Calculated properties

rVV10 predicts that O₆Pb₃Se (Cmcm, No. 63) (under an applied pressure of 6 GPa) has an electron effective mass of 0.42 mₑ.
SevenNet-0 (machine-learned potential) predicts that NiPt (Pm3̄m, No. 221) has an average volume per atom of 13.3 A^3/atom.
GLLB-SC gives MgSe₃Zn₂ (Imm2, No. 44) an electron effective mass of 0.16 mₑ.
PET-MAD-S 1.6 (machine-learned potential) gives AgAl5Te8 (F-43m) a polycrystalline longitudinal elastic wave velocity v_l of 3.918 km s⁻¹, a v_t (polycrystal) of 1.922 km s⁻¹ and a Debye temperature from elastic wave velocities of 210.8 K.
PBE predicts that AsCuK₂ (Cmcm, No. 63) has an average volume per atom of 28.8 A^3/atom.
HSE06@PBE gives YInGeSiO7 (P1) (+1% biaxial strain in the (001) plane) a calculated band gap E_g of 4.75 eV.
PBE gives Al₅As₆In (Cm, No. 8) an average volume per atom of 24.4 A^3/atom.
SevenNet-0 (machine-learned potential) predicts that LaNaO₆Sn₂ (Amm2, No. 38) (remark: without LO-TO splitting) has a maximum zone-center phonon frequency (no LO-TO splitting) of 746 cm^-1.
rev-vdW-DF2 predicts that BiGe₂SbTe₅ (P3m1, No. 156) has a calculated band gap E_g of 0.41 eV.
PET-MAD-S 1.6 (machine-learned potential) predicts that argutite (germanium dioxide) (under biaxial strain of +1% in the (001) plane, other dimensions fixed) has a strain energy E_s of 2.685 meV per atom and a direction-averaged in-plane stress σ_ip (positive for tension) of 4.471 GPa.
LDA predicts that Cl₅Li₂Lu (I4/m, No. 87) has a formation energy from the elements of -2.18 eV per atom.
LDA gives TiMo3S4Se4 (Pmm2) (+3% biaxial strain in the (010) plane) a calculated band gap E_g of 0.00 eV.
PBE gives w-boron nitride (P6₃mc, No. 186) a direction-averaged optical dielectric constant of 4.607. As measured, BN (phase not stated) has an electronic permittivity of 4.5.
revPBE predicts that an atomically thin sheet of Bi₂InSb₃Se₉ has a calculated lowest direct bandgap of 0.977 eV.
PBE gives AuInSi (I4mm, No. 107) (keeping the CuInSi lattice) a density of electronic states g(E) within roughly 0.2 eV on either side of the Fermi level of 0.369 states/eV per atom and a Fermi-surface average of v_F of 11.25 10⁵ m/s.
MACE-MPA-0 (machine-learned potential) predicts that Cr₂N₃Nb (Immm, No. 71) has a formation energy from the elements of -0.57 eV per atom.
rigid-ion Morse (force field) gives MgO₂Zn (P4mm, No. 99) (-0.75% [001] uniaxial strain) a strain energy E_s of 0.416 meV per atom and a stress along the uniaxial loading direction (positive for tension) of -1.948 GPa.
PBE predicts that hollandite-type Ir₄KO₈ (I4/m, No. 87) (+1% [001] uniaxial strain) (remark: doubtful: the average over energy may be far from the value at the Fermi level itself, and can even change the other way) has a density of electronic states g(E) within roughly 0.4 eV on either side of the Fermi level of 0.541 states/eV per atom.
SCAN predicts that La₂MgTl (Fm3̄m, No. 225) has a density of electronic states g(E) within roughly 0.2 eV on either side of the Fermi level of 0.904 states/eV per atom and a Fermi-surface average of v_F of 2.210 10⁵ m/s.
SevenNet-l3i5+D3(BJ) (machine-learned potential) predicts that Li₂NbO₆Ta (R3, No. 146) ((0001) plane strained biaxially by -1%) has an average volume per atom of 10.6 A^3/atom.
r²SCAN predicts that Ba2ZrTiO6 (Pmm2) (+1.5% uniaxial strain along [001]) has a calculated band gap E_g of 2.82 eV. As measured, unstrained Ba2ZrTiO6 (alloy, Pm-3m) has a band gap of 3.3 eV (diffuse reflectance).
PBE gives SnZnO2 (Pm) a lattice parameter along the a axis of 4.940 angstrom, a lattice constant b of 3.501 angstrom, a lattice parameter c of 11.19 angstrom, a crystal density of 5.566 g/cm³, an average nearest-neighbor distance of 2.082 angstrom and a β (conventional cell) of 91.31 deg.
HSE06@PBE gives a sheet of In3Al2GaSe6 (remark: doubtful) an ionization potential of 6.62 eV.
GFN1-xTB (tight binding) predicts that hcp Ru (P63/mmc) (-0.5% biaxial strain in the (0001) plane) has a strain energy E_s of 0.952 meV per atom and a direction-averaged in-plane stress σ_ip (positive for tension) of -2.464 GPa.
MACE-MPA-0 (machine-learned potential) predicts that AuMg₃ (P6̄m2, No. 187) has a formation energy from the elements of -0.19 eV per atom.
GW (G0W0@PBE) predicts that rhombohedral perovskite lanthanum aluminate (under an applied pressure of 9 GPa) has a calculated lowest direct bandgap of 5.453 eV. In the lab, LaAlO3 (R-3c) at ambient pressure shows a band gap of 5.6 eV (single crystal, optical measurement).
mBJ predicts that H-LaBO3 (P21/m) has a m_h* (harmonic average over directions) of 1.706 mₑ.
rev-vdW-DF2 predicts that HgCl (mercurous chloride) (I4/mmm, No. 139) has a calculated lowest direct bandgap of 2.958 eV.
PBE predicts that AlCuIn (Amm2, No. 38) (under uniaxial strain of +1.5% in the [100] direction, other dimensions fixed) has a density of electronic states g(E) within roughly 0.4 eV on either side of the Fermi level of 0.350 states/eV per atom, a strain energy E_s of 1.364 meV per atom and a stress along the uniaxial loading direction (positive for tension) of 1.794 GPa.
PET-OMAD-S+D3(BJ) (machine-learned potential) predicts that AlAsGa₂N₄ (Pm, No. 6) (remark: without LO-TO splitting) has a maximum zone-center phonon frequency (no LO-TO splitting) of 807 cm^-1.
PBE gives Co₂P₁₂Zr (C2/c, No. 15) a formation energy from the elements of -0.44 eV per atom.
PBEsol predicts that Au6GaSi2 (P-62m) (remark: doubtful) has an average nearest-neighbor distance of 2.640 angstrom, a lattice parameter along the a axis of 7.514 angstrom, a lattice parameter c of 3.037 angstrom and a mean distance between the gallium site and the 6 closest atoms of 2.744 angstrom.